{"compound": "ordered W0.5Mo0.5Ni", "space_group": "Pmm2", "system": "(100)-plane biaxial strain: +1.6%, cell clamped out of plane", "method": "LAK", "remark": "doubtful", "mean Fermi velocity [10⁵ m/s]": 3.347}
{"compound": "In4Ga2P3As3", "space_group": "Cm", "method": "r2SCAN meta-GGA", "hole mass (harmonic mean over directions) [m_e]": 0.119}
{"compound": "ordered SiAs0.5P0.5", "system": "sheet, +2% in-plane biaxial strain", "method": "HSE06@PBE", "calculated band gap [eV]": 2.32}
{"compound": "AsS", "space_group": "Fm-3m", "method": "DFT (PBEsol)", "density of states within about 0.2 eV of the Fermi level [states/eV per atom]": 0.595}
{"compound": "simple cubic Sn", "experimental value": "Sn (I41/amd): volume = 27.06 Å³/atom (298 K, diffraction)", "method": "DFT (PBEsol)", "volume [Å³/atom]": 27.9}
{"compound": "NiSe", "space_group": "P42/mmc", "method": "DFT (PBE)", "density of states within about 0.2 eV of the Fermi level [states/eV per atom]": 0.358, "mean Fermi velocity [10⁵ m/s]": 2.518}
{"compound": "NbSn4S8Se2", "space_group": "P3m1", "method": "PET-MAD-S 1.6 (machine-learned potential)", "remark": "doubtful: it includes the strain energy of another functional's geometry", "energy of formation [eV/atom]": -0.59}
{"compound": "PtTi", "space_group": "Pm-3m", "system": "at the lattice parameters of NiTi", "method": "RPBE", "calculated band gap [eV]": 0.00}
{"compound": "double perovskite LiLa2RuO6", "system": "(010) biaxial strain, ε = -0.75%", "method": "HSE06@PBE", "calculated band gap [eV]": 2.19}
{"compound": "trirutile MgSb2O6", "system": "(001)-plane biaxial strain: +3%, cell clamped out of plane", "method": "DFT (PBE)", "remark": "without LO-TO splitting", "top optical phonon [cm-1]": 680}
{"compound": "GdRu3Si2", "space_group": "P6/mmm", "method": "MACE-MPA-0 (machine-learned potential)", "elastic constant C44 [GPa]": 77.43, "Poisson's ratio (Hill average)": 0.342, "longitudinal speed of sound in a polycrystal [km/s]": 5.425, "transverse speed of sound in a polycrystal [km/s]": 2.658, "elastic Debye temperature [K]": 349.4}
{"compound": "Li5Sb", "space_group": "R32", "method": "LAK", "density of states within about 0.2 eV of the Fermi level [states/eV per atom]": 0.350}